Simulation summary

PdF3 (#148); r2SCAN meta-GGA; calculated band gap E_g: 1.06 eV
RbK3Pt2C4 (P63mc); r2SCAN meta-GGA; calculated band gap E_g: 1.07 eV
NiZrS2 (#156); HSE06 hybrid DFT; calculated band gap E_g: 0.54 eV
LiSrSeF (#129); HSEsol; calculated band gap E_g: 4.05 eV
Rb2CuInBr6 (#87); HSEsol; calculated band gap E_g: 1.09 eV
Li2NbSe2Br (#187); HSE06+D3; calculated band gap E_g: 1.56 eV
TaSiAs (P4/nmm); HSE06 hybrid DFT; calculated band gap E_g: 0.00 eV
KCoCrF6 (F-43m); r2SCAN meta-GGA; calculated band gap E_g: 1.73 eV
TaI2Cl2 (#71); evGW0; calculated band gap E_g: 2.49 eV
RbSrF3 (R-3); HSE06 hybrid DFT; calculated band gap E_g: 7.94 eV
BiSeCl (#62); DFT (PBE); calculated band gap E_g: 1.63 eV
Hf2GeO6 (#15); DFT (PBE); calculated band gap E_g: 3.63 eV
K2NiF4-type Ba2PbO4; HSE06 hybrid DFT; calculated band gap E_g: 2.43 eV; vs measured: band gap 1.7 eV (tetragonal, powder)
K2CdSiS4 (I-42m); an optimally tuned hybrid with spin-orbit coupling; calculated band gap E_g: 5.15 eV
CsCl-type LaZn (Pm-3m); DFT (PBE); calculated band gap E_g: 0.00 eV; vs measured: band gap 0 eV (B2, a metal, no gap)
ZrMnPd2 (Fm-3m); r2SCAN meta-GGA; calculated band gap E_g: 0.00 eV
SrCu2Sn2 (C2/m); r2SCAN meta-GGA; calculated band gap E_g: 0.00 eV
KNiCl3 (#74); HSE06 hybrid DFT; calculated band gap E_g: 3.65 eV
CaLa2Cu2O6 (I4mm); r2SCAN meta-GGA; calculated band gap E_g: 0.39 eV
LaMnO3 (#43); DFT (PBE); calculated band gap E_g: 0.58 eV; vs measured: LaMnO3 (orthorhombic perovskite, Pnma): band gap 1.3 eV
Cs2Ag2ZnP2 (C2/m); DD-r2SCANH with spin-orbit coupling; calculated band gap E_g: 3.16 eV
ordered inverse spinel Mg2TiO4, start: r²SCAN; GW (G0W0@r2SCAN); calculated band gap E_g: 6.08 eV
BeAl2Te4 (#82); HSE06 hybrid DFT; calculated band gap E_g: 2.41 eV
LaAcGa2O6 (R32); HSE06 hybrid DFT; calculated band gap E_g: 5.13 eV
2H-WSeS (#186); r2SCAN+rVV10; calculated band gap E_g: 1.15 eV; vs measured: WSeS (P3m1): optical gap 1.9 eV (film, 1 layer, 0 K, photoluminescence)
Mg3Ni5Ga2H3 (#38); r2SCAN meta-GGA; calculated band gap E_g: 0.00 eV
HfNi3H4 (#186); r2SCAN meta-GGA; calculated band gap E_g: 0.00 eV
corundum-type Co2O3; r2SCAN meta-GGA; calculated band gap E_g: 1.27 eV; vs measured: Co2O3 (phase not stated): band gap 1.8 eV (approximate value)
BaTcO3 (#194); r2SCAN meta-GGA; calculated band gap E_g: 1.36 eV
Pb2LuTaO6 (#146); HSE06 hybrid DFT; calculated band gap E_g: 4.07 eV
NaLiF2 (Fd-3m); HSE06 hybrid DFT; calculated band gap E_g: 9.62 eV
CuInGeS4 (#74); HSE06 hybrid DFT; calculated band gap E_g: 0.79 eV